Compound  Space group  expt.  Method  Cell volume per atom [Å^3/atom]
Cu26 Ge3 Ni1  Pm  -  DFT-PBEsol  11.7
Al1 Ru4 Sc1 Si1 Ti1  P4/mmm  -  DFT-r2SCAN  13.9
Ba1 Bi12 Ir4  Im-3  -  r2SCAN+rVV10  27.6
O7 Sn2 Sr3  Cmcm  volume = 14.12 Å³/atom (diffraction)  DFT-HSE06  14.1
LiCuCdSiSe4  I-4  -  HSEsol  22.5
cubic CuTi2S4  -  volume = 17.89 Å³/atom (293 K, diffraction)  DFT-r2SCAN  17.8
S2 Sc1  C2/m  -  DFT-r2SCAN  21.3
Li2ZnSe2  P42/nmc  -  r2SCAN+rVV10  19.6
ordered Mg0.25Cd0.5Zn0.25O  Imma  -  r2SCANh  11.2
As1 Bi1 Se3  P21/c  -  vdW-DF-cx  25.9
Sc2 Se2 Te1  Immm  -  r2SCAN+rVV10  26.6
C2 Pb3 Zr4  P-6m2  -  DFT-r2SCAN  20.1